Calculated properties

Compound & Symmetry & expt. & Method & ε(0) \\
\hline
bismuth indium oxide BiInO3 & R3c, No. 161 & BiInO3 (Pnma): static permittivity 45 (film, impedance analyser) & r2SCANh & 26 \\
calcium iron oxide Ca4FeO5 & C2/m, No. 12 & - & PBEsol+U & 22 \\